First-principles data

Mg3Al14O24 (Cm)
functional: HSE
calculated minimum direct band gap: 6.63 eV

Ba5LaIr4O18 (P1)
functional: r²SCAN
calculated minimum direct band gap: 0.46 eV

Cd3ZnS4 (P-43m)
functional: r²SCANh
calculated minimum direct band gap: 2.34 eV
calculated band gap with SOC: 2.32 eV
crystal density: 4.64 g/cc
decomposition energy (negative if stable): 14 meV atom⁻¹

PbLaO2Cl (I4mm)
functional: HSE
calculated minimum direct band gap: 4.43 eV

Li2CdZnP2 (R3m)
functional: HSE
calculated minimum direct band gap: 1.81 eV
calculated band gap with SOC: 1.79 eV

Ca2CuZn2P3 (P63/mmc)
functional: HSE
calculated minimum direct band gap: 1.29 eV

(HNO3)(XeF2) (Pnma)
functional: HSE
calculated minimum direct band gap: 4.77 eV
calculated band gap with SOC: 4.66 eV

MnTi3Se6 (R-3)
functional: HSE
calculated minimum direct band gap: 0.85 eV

Ag4Bi2O5 (Pnna)
functional: HSE
calculated minimum direct band gap: 2.91 eV
calculated band gap with SOC: 2.75 eV

AgCuAl2O4 (P-6m2)
functional: HSE
calculated minimum direct band gap: 3.38 eV
calculated band gap with SOC: 2.34 eV

Ruddlesden–Popper Sr3Ti2O7 (I4/mmm)
functional: r²SCAN
calculated minimum direct band gap: 2.63 eV

KNbTeO6 (P-31c)
functional: HSE
calculated minimum direct band gap: 3.87 eV

Bi3SbO7 (P-1)
functional: HSE06+D3
calculated minimum direct band gap: 3.63 eV
calculated band gap with SOC: 3.32 eV
crystal density: 9.00 g/cc
decomposition energy (negative if stable): -9 meV atom⁻¹
measured: band gap 2.71 eV (powder, UV-vis diffuse reflectance)

kesterite copper zinc tin selenide (I-4)
functional: HSE
calculated minimum direct band gap: 0.81 eV
calculated band gap with SOC: 0.73 eV
measured: band gap 0.98 eV (powder, diffuse reflectance), band gap 1.0 eV (tetragonal)

Na3GdI3Br3 (R3)
functional: HSE
calculated minimum direct band gap: 4.44 eV

In2SiI8 (C2/m)
functional: HSE
calculated minimum direct band gap: 2.24 eV

InTaO4 (Pbcn)
functional: r²SCAN
calculated minimum direct band gap: 3.72 eV

SrErAuSe3 (Cmcm)
functional: HSE
remark: 4f levels left out
calculated minimum direct band gap: 2.01 eV

barium superoxide (Ba(O2)2) (P-1)
functional: HSE
calculated minimum direct band gap: 2.39 eV
calculated band gap with SOC: 2.37 eV
crystal density: 3.87 g/cc
decomposition energy (negative if stable): 70 meV atom⁻¹

beta-hafnium molybdate
functional: HSE
calculated minimum direct band gap: 4.55 eV
crystal density: 5.79 g/cc
decomposition energy (negative if stable): 44 meV atom⁻¹

InSiO3 (P-31m)
functional: HSE
calculated minimum direct band gap: 4.37 eV
crystal density: 4.77 g/cc
decomposition energy (negative if stable): 65 meV atom⁻¹

Al4GeO8 (C2/m)
functional: HSE
calculated minimum direct band gap: 6.01 eV

Ba2TmNbO6 (Fm-3m)
functional: HSE
remark: 4f levels left out
calculated minimum direct band gap: 4.52 eV

pyrochlore Nd2Pt2O7
functional: HSE
remark: 4f levels left out
calculated minimum direct band gap: 3.17 eV
calculated band gap with SOC: 2.63 eV